{"compound": "YAl3N4", "space_group": "R3m", "method": "DFT-PBEsol", "volume per atom [A^3/atom]": 12.1}
{"compound": "ilmenite-type NaMnCl3", "experiment": "volume 23.36 Å³/atom (diffraction)", "method": "DFT-HSE06", "volume per atom [A^3/atom]": 23.8}
{"compound": "Hf4AgZn", "space_group": "P4/mmm", "method": "MACE-MPA-0 (machine-learned potential)", "volume per atom [A^3/atom]": 20.1}
{"compound": "Al4SiC4", "space_group": "P63mc", "experiment": "volume 11.20 Å³/atom (298 K, diffraction)", "method": "PBE0", "volume per atom [A^3/atom]": 11.1}